Simulation summary

At the PBEsol level, a neutral vacancy on the Ba sublattice (site 2 of 2) in YLa3Ba4Te8 [R-3m] (32 atoms per supercell, pure elements as reference) (remark: doubtful) shows a formation energy of 2.1 eV.

At the mBEEF level, Al2Ga3P5 [Imm2] shows a computed band gap of 2.1 eV.

According to LDA, Sc4Y5Mg [P4/mmm] has a density of states within about 0.2 eV of the Fermi level of 1.587 states/eV per atom.

At the PET-OMAD-S (machine-learned potential) level, diamond-cubic germanium [Fd-3m] shows a volume of 23 Å³ per atom. In the lab, Ge (Fd-3m) shows a volume of 22.64 Å³/atom (298 K, diffraction).

At the DD-RSH-CAM level, Se-site I (site 2 of 3) in monoclinic arsenic triselenide [P21/c] (site fraction 1/24) shows a computed gap between filled and empty levels of 1.010 eV, a net spin moment of the cell of 1 μB and a largest spin moment on one atom of 0.339 μB.

According to r²SCAN+SOC, a sheet of SnGeSe4 has a density of states within about 0.4 eV of the Fermi level of 0.118 states/eV per atom.

At the r²SCAN level, a (11-20)-oriented Bi2SbTe surface [R-3m] (6.9 Å thick) (remark: doubtful: it includes the strain energy of another functional's geometry) shows a surface energy of 0.4 J/m².

At the mBEEF level, neutral N at an interstitial site in Al2CrHf3C2 [P3m1] (32 atoms per supercell, pure elements as reference) (remark: doubtful: it includes the strain energy of another functional's geometry) shows a formation energy of -1.6 eV.

According to optB88-vdW, a neutral Nb vacancy in Nb2Co2GaBi [I-42d] (24-atom cell) has a largest spin moment on one atom of 0.303 μB.

According to PET-MAD-S 1.6 (machine-learned potential), Pb substituting for In (site 7 of 7) in In7AsSb6 [Cm] (1 in 21) has a substitution energy of 0.9 eV.

According to HSE06, a neutral vacancy on the Rh sublattice in RhNbSi [Pnma] (24-atom simulation cell) has a density of states within about 0.4 eV of the Fermi level of 0.316 states/eV per atom.

According to HSE06+D3, Sn4TeS7 [P3m1] has a computed band gap of 1.5 eV.

According to HSE06, a (100)-oriented lithium ozonide surface [Imm2] (6.8 Å thick) has a density of states within about 0.2 eV of the Fermi level of 0.298 states/eV per atom.

According to PBEsol, a (0001)-oriented Bi2Hg surface [P-3m1] (10.7 Å thick) has a surface energy of 0.7 J/m².

According to r²SCAN+SOC, Rh2TiHfSi2 [Pmn21] has a volume of 15 Å³ per atom.

At the r²SCAN+rVV10 level, a neutral Al-on-Ru antisite in RuCuAl4 [I4/mmm] (24-atom cell, from the pure elements) shows a formation energy of 2.8 eV.

At the HSE06 level, ScGaN2 [R-3m] shows a computed smallest direct gap of 4.219 eV.

At the PBEsol level, Zn5Pt6Mn [Cmmm] (remark: not the ground state) shows a lowest optical phonon at the zone centre (negative if imaginary) of 76.22 cm⁻¹.

At the r²SCAN level, S-site Sb (site 2 of 5) in Zn7CdS5Se3 [P3m1] (site fraction 1/15) shows a lattice constant a of 3.933 Å, a lattice constant c of 25.99 Å, a mean distance from the doped site to its 4 nearest neighbours of 2.626 Å and a change in volume per atom of 1.556 %.

According to HSE06, a neutral Ca-on-Mg antisite in CaMgPO4F [C2/c] (32-atom cell) has a computed widest gap near the Fermi level of 7.801 eV and a computed gap between filled and empty levels of 7.801 eV.

According to MS-PBEl, Ti substituting for Hf in Be2Hf [P6/mmm] (1 in 12) (remark: doubtful: it includes the strain energy of another functional's geometry) has a substitution energy of 0.2 eV.

At the HSE06 level, a (100)-oriented In5Nb2 surface [P4/mbm] (15.0 Å thick) shows a density of states within about 0.2 eV of the Fermi level of 0.481 states/eV per atom.

According to r²SCAN, a neutral Y vacancy (next to 4 Ni and 4 Ru) in Y4RuNi3 [P4/mmm] (32-atom cell) has a density of states within about 0.4 eV of the Fermi level of 0.635 states/eV per atom.

According to SCAN+rVV10, Ti-site Sb in TiGeO4 [P2/c] (site fraction 1/4) (remark: doubtful) has a net spin moment of the cell of 0.522 μB and a largest spin moment on one atom of 0.173 μB.